First-principles data

Task: estimate the revTPSS result for ScNiO$_{3}$ in R3, no. 146 (remark: doubtful: the cells may be in different spin or electronic states, so their differences needn't come from the stated change).
Answer: magnetization M 0.2 Bohr magnetons per atom

Q: What does revPBE+D3(BJ) give for SrMg$_{2}$F$_{6}$ in P$\bar{3}$m1, no. 164?
A: The average volume per atom is 12 Å³ per atom.

Q: What does PBE+D3(BJ) give for InTaCl8 in P2 (remark: doubtful)?
A: The direction-averaged hole mass m$_{h}$ (harmonic mean) is 3.605 mₑ.

Q: What does PBE give for LiMgSn in P6$_{3}$/mmc, no. 194?
A: The average volume per atom is 22 Å³ per atom.

Q: What does PBE+U give for CaHgFeF6 in P-31c?
A: The lattice parameter along the a axis is 5.858 Å and the length of lattice vector c is 9.473 Å.

Task: estimate the LDA result for CoNi3Si8 in Pmmm (-2% biaxial strain in the (001) plane).
Answer: density of electronic states g(E) within roughly 0.4 eV on either side of the Fermi level 0.208 states/eV per atom

Q: What does PBEsol give for Rh5B4 in P63/mmc (+1.2% biaxial strain in the (10-10) plane)?
A: The length of lattice vector c is 20.33 Å, the density ρ is 9.601 g/cc, the ⟨d$_{NN}$⟩ is 2.105 Å, the shortest Rh–X distance (X in the first shell) is 2.056 Å, the maximum first-shell Rh–neighbour separation r$_{max}$ is 2.298 Å and the out-of-plane strain ε$_{⊥}$ for the (10$\bar{1}$0) orientation is -1.384 %.
Experimentally, unstrained Rh5B4 (P63/mmc) has a = 3.306, c = 20.394 Å (diffraction). Experimentally, unstrained Rh5B4 (hexagonal, P63/mmc) has a density of 9.6 g/cm³ (theoretical density from lattice).

Task: estimate the EAM (force field) result for CoCu$_{3}$ in I4/mmm, no. 139.
Answer: G$_{VRH}$ 55.58 GPa, Hill Young's modulus E$_{H}$ 145.7 GPa, elastic stiffness c11 167.0 GPa, elastic stiffness c12 110.0 GPa, elastic stiffness c13 108.9 GPa and elastic stiffness c33 164.9 GPa

Q: What does SCAN give for a two-dimensional crystal of WTe$_{2}$ (in-plane ε$_{xx}$ = ε$_{yy}$ = -1.5%) (remark: doubtful)?
A: The conduction-band effective mass is 0.44 mₑ.

Task: estimate the LDA result for a two-dimensional crystal of FeBr$_{2}$ (in-plane ε$_{xx}$ = ε$_{yy}$ = +4%).
Answer: magnetization M 1.3 Bohr magnetons per atom

Q: What does PBE0 give for LiAgS$_{2}$ in Pnnm, no. 58?
A: The calculated E$_{g}$ is 1.7 eV.

Task: estimate the rigid-ion Morse (force field) result for SnSiO4 in Cmmm (-1% biaxial strain in the (001) plane).
Answer: strain energy E$_{s}$ 3.154 meV atom⁻¹ and average in-plane stress (σ$_{xx}$ + σ$_{yy}$)/2 (tensile > 0) -5.065 GPa

Q: What does LDA give for R8 Si in R-3 (remark: doubtful)?
A: The Debye temperature (elastic) is 609.6 K.
Measurements on Si (phase not stated) find a Debye temperature of 645 K (low-temperature value).

Q: What does SevenNet-l3i5 (machine-learned potential) give for In$_{4}$SbAs$_{3}$ in P3m1, no. 156 (+1.6% equibiaxial strain in (0001))?
A: The average volume per atom is 32 Å³ per atom.

Q: What does WC give for Na$_{2}$HgO$_{2}$ in I4/mmm, no. 139 (+1.6% equibiaxial strain in (001)) (remark: doubtful)?
A: The direction-averaged hole mass m$_{h}$ (harmonic mean) is 1.858 mₑ.

Q: What does PBEsol give for PbSi$_{5}$C$_{4}$Ge$_{2}$ in Pmm2, no. 25 (remark: doubtful: it includes the strain energy of another functional's geometry)?
A: The formation energy is 0.4 eV atom⁻¹.